Formula  Symmetry  System  Functional  Remark  Result  experiment
Al₂GaP₂As  Imm2  -  SevenNet-0 (machine-learned potential)  -  average volume per atom 21.6 Å3/atom  -
hexagonal-diamond germanium  P6₃/mmc  -2% biaxial strain in the (0001) plane  Tersoff (force field)  -  lowest Γ-point phonon frequency excluding acoustic modes (imaginary reported as negative) 115.4 cm⁻¹  -
Mn₂RhGa  P4/mmm  -  PET-OMat-S (machine-learned potential)  -  G_VRH 46.02 GPa; E_Hill 124.3 GPa; Poisson's ratio (Voigt–Reuss–Hill average) 0.351  -
MgSn₅O₆  P4mm  -  PBE+D3(BJ)  -  average volume per atom 17.3 Å3/atom  -
24R-silicon carbide  -  -  LDA  -  unit-cell parameter a 3.067 angstrom; c lattice constant 60.18 angstrom; crystallographic density Dx 3.259 g/cc; average nearest-neighbor distance 1.878 angstrom; shortest center-to-vertex distance in the C coordination polyhedron 1.877 angstrom; largest C–ligand distance in the first coordination shell 1.886 angstrom  a = 3.08, c = 52.89 Å (21R); SiC (4-layer polytype, P63mc): density = 3.2 g/cm³ (ceramic, sintered, mixed 4H/6H, powder with 1.69 wt% O)
Mg₃CdZn₄O₈  Pm  -  PBE  without LO-TO splitting  highest Γ-point phonon frequency 577 cm⁻¹  -
ScAlGaN3  P3m1  -  PET-OMAD-S (machine-learned potential)  without LO-TO splitting  highest Γ-point phonon frequency 703 cm⁻¹  -
NbTi₂Ni₂Si₃  Pm  -  vdW-DF  -  formation energy per atom -0.31 eV atom⁻¹  -
chalcopyrite copper indium diselenide  I-42d  +1.5% biaxial strain in the (001) plane  PET-OMat-S+D3(BJ) (machine-learned potential)  without LO-TO splitting  highest Γ-point phonon frequency 207 cm⁻¹  unstrained CuInSe2 (I-42d): highest zone-centre phonon = 212 cm⁻¹ (unpolarised far-infrared reflectivity)
Ni₂AuSn  P4/mmm  -  PBE  -  crystallographic density Dx 12.02 g/cc; average nearest-neighbor distance 2.707 angstrom  -
nickel  -  -  PBEsol  -  unit-cell parameter a 3.461 angstrom; crystallographic density Dx 9.402 g/cc; average nearest-neighbor distance 2.447 angstrom; shortest center-to-vertex distance in the Ni coordination polyhedron 2.447 angstrom; largest Ni–ligand distance in the first coordination shell 2.447 angstrom  a = 3.529 Å (fcc), density = 8.9 g/cm³ (cubic, 293 K)
HgBiO₂  P4mm  -  rVV10  doubtful: it relaxed to a cell whose proportions differ from the given one's by over 8%  density of states N(E) averaged over approximately EF ± 0.2 eV 1.046 states/eV per atom; mean magnitude of the group velocity on the Fermi surface 1.456 10⁵ m/s  -
CaGeSi  R3m  -  TPSS  -  density of states N(E) averaged over approximately EF ± 0.2 eV 0.194 states/eV per atom; mean magnitude of the group velocity on the Fermi surface 4.225 10⁵ m/s  -
In₂AgSn  P4/mmm  -  r2SCAN  -  density of states N(E) averaged over approximately EF ± 0.2 eV 0.399 states/eV per atom; mean magnitude of the group velocity on the Fermi surface 8.291 10⁵ m/s  -
LiAgS  F-43m  -  LDA  without LO-TO splitting  highest Γ-point phonon frequency 282 cm⁻¹  -
CdHg2STe2  P3m1  -  LDA  -  average volume per atom 30.6 Å3/atom  -
Cd₄Se₃S  Pm-3m  -  PBEsol  doubtful  density of states N(E) averaged over approximately EF ± 0.2 eV 0.158 states/eV per atom  -
MnS2  Fd-3m  +0.75% uniaxial strain along [111]  PBE  -  net magnetization 0.96 Bohr magnetons per atom  -
Ta₂Nb₂TiMoN₆  P-6  -  LDA  -  formation energy per atom -1.71 eV atom⁻¹  -
TaW₄  Fmmm  -  PBE  -  density of states N(E) averaged over approximately EF ± 0.2 eV 0.401 states/eV per atom  -
HfZrCN  P4/mmm  at 1.5 GPa  PBEsol  -  average volume per atom 12.0 Å3/atom  -
SiGe  Cc  -  PBEsol  -  average volume per atom 21.3 Å3/atom  -
WMoS₄  Pmma  -  rev-vdW-DF2  -  formation energy per atom -1.00 eV atom⁻¹  -
WSbI  P-6m2  -  LDA (VWN)  -  density of states N(E) averaged over approximately EF ± 0.2 eV 0.933 states/eV per atom  -